We ran DD-r2SCANH on low quartz (SiO2) (shear strain of +4.5% between the [0001] and [11-20] directions) and found that its calculated smallest direct gap is 10.57 eV. In the lab, unstrained SiO2 (P42/mnm) shows an optical gap of 8.75 eV (single crystal, 290 K, optical absorption threshold).